* CGe2Si2Zr (Imm2): r2SCAN formation enthalpy 0.1 eV atom⁻¹
* Na2Pb2S3 (C2/m): PBEsol total (electronic + ionic) dielectric constant 40
* ClO3Rb (P2_1/m): MACE-MPA-0 (machine-learned potential) volume per atom 21 Å³ per atom; vs measured: ClO3Rb (R3m): volume 17.51 Å³/atom (diffraction)
* C3Si7 (I-4m2): PBEsol lowest optical-branch frequency at the BZ center (negative for an imaginary mode) -666.2 cm-1
* Cd3PbSe2Te2 (Amm2): PBEsol harmonic average of the effective mass of holes over crystal directions 0.592 mₑ, G_H 12.92 GPa, modulus of elasticity (Hill average) 34.93 GPa, ν_VRH 0.351, polycrystalline P-wave velocity 2.991 km s⁻¹
* O2Rb2Zn (Ibam): r2SCAN volume per atom 19 Å³ per atom; vs measured: O2Rb2Zn (P21/c): volume 21.15 Å³/atom (diffraction)
* IN3Na2 (P4/mbm): revM06 computed energy gap 5.7 eV
* InNiRuSc (F-43m): HSE06 formation enthalpy -0.5 eV atom⁻¹
* CdIn2Se2Te2 (C2): PBEsol volume per atom 31 Å³ per atom
* Ag3In (P-6m2): GAM (remark: doubtful) mean Fermi velocity ⟨v_F⟩ 11.00 10⁵ m/s
* FeSi-type ruthenium monosilicide: PBEsol+DMFT maximum dynamically screened moment of a d shell in the paramagnetic state 0.063 μB, highest instantaneous on-site magnetic moment of the d electrons 1.419 μB
* Ni2Si2Zr (I4/mmm), at a pressure of 10 GPa: SCAN electronic DOS in a window of about ±0.2 eV centered on the Fermi energy 0.550 states/eV per atom
* HfMo4Sc (F-43m), at a pressure of 5 GPa: LDA volume per atom 17 Å³ per atom
* F3Li3MoO3 (R3), at a pressure of 3 GPa: r2SCAN computed energy gap 4.5 eV
* CGeSi2 (Fmm2), under uniaxial strain of -2.4% in the [001] direction: SCAN+rVV10 electronic DOS in a window of about ±0.2 eV centered on the Fermi energy 0.030 states/eV per atom, E(ε) − E(0) 5.269 meV atom⁻¹, uniaxial stress (tension positive) -4.228 GPa
* CdS4Se2Zn5 (P3m1): HSE06 Θ_D (elastic) 297.8 K
* CrB-type vanadium monoboride: r2SCAN bulk modulus B 287 GPa
* YGaCO (R-3m): HSE06 mass per unit volume 5.702 g/cm3, mean nearest-neighbor separation 2.091 Å, length of lattice vector a 3.468 Å, unit-cell parameter c 31.31 Å, average distance from the Y site to its 6 nearest neighbors 2.399 Å
* Cs5CuO2Te (P4/mmm), at 1.5 GPa: LDA+U volume per atom 33 Å³ per atom
* SSe2Zn3 (Cmc2_1): r2SCAN lowest optical-branch frequency at the BZ center (negative for an imaginary mode) 59.23 cm-1, Tr(κ_L)/3 at 300 K 14.73 W/mK, average lattice thermal conductivity of the isotopically pure crystal at 300 K 15.42 W/mK
* α-gallium oxide, (10-10) plane strained biaxially by +3%: revTPSS computed energy gap 2.3 eV; vs measured: unstrained Ga2O3 (α, corundum, R-3c): band gap 5.1 eV
* 4H-zinc sulfide (P6_3mc), at a pressure of 7.5 GPa: HSE06 computed minimum direct band gap 3.743 eV; vs measured: ZnS (4H, P63mc) at ambient pressure: band gap 3.85 eV
* Si (C2/m): PET-OMAD-S (machine-learned potential) volume per atom 21 Å³ per atom; vs measured: Si (Fd-3m): volume 20.02 Å³/atom (298 K, diffraction)
* B2NP (I-42d): r2SCAN lowest optical-branch frequency at the BZ center (negative for an imaginary mode) 412.2 cm-1, Tr(κ_L)/3 at 300 K 180.8 W/mK, lattice thermal conductivity perpendicular to the c axis at 300 K 186.1 W/mK, κ_ph ∥ c at 300 K 170.2 W/mK, average lattice thermal conductivity of the isotopically pure crystal at 300 K 195.1 W/mK
* GaZn3 (R-3m): GAM (remark: doubtful: it relaxed to a cell whose proportions differ from the given one's by over 8%) electronic DOS in a window of about ±0.2 eV centered on the Fermi energy 0.266 states/eV per atom, mean Fermi velocity ⟨v_F⟩ 12.54 10⁵ m/s
* Pd3V (Pm-3m), (111) plane strained biaxially by +2.4%: SCAN+rVV10 (remark: not the ground state) volume per atom 15 Å³ per atom; vs measured: unstrained Pd3V (I4/mmm): volume 14.34 Å³/atom (diffraction)
* AgO2Sc (P6_3/mmc): r2SCAN (remark: without LO-TO splitting) highest phonon wavenumber at q = 0 (without LO–TO splitting) 672 cm-1
* Co2Si (Fm-3m), +2% biaxial strain in the (001) plane, other dimensions held: PBEsol+DMFT maximum dynamically screened moment of a d shell in the paramagnetic state 0.300 μB, highest instantaneous on-site magnetic moment of the d electrons 1.408 μB, quasiparticle mass renormalization 1.588
* CrAlS3 (Cmc21): rVV10 (remark: without LO-TO splitting) highest phonon wavenumber at q = 0 (without LO–TO splitting) 482 cm-1
* Cl6LaLi2Na (R3): r2SCAN0+SOC computed energy gap 7.5 eV
* BiIr2SbTi2 (P-4m2), keeping the Hf2Ir2BiSb lattice: r2SCAN lowest optical-branch frequency at the BZ center (negative for an imaginary mode) 64.94 cm-1
* Al2Sc (P6_3/mmc): r2SCAN volume per atom 18 Å³ per atom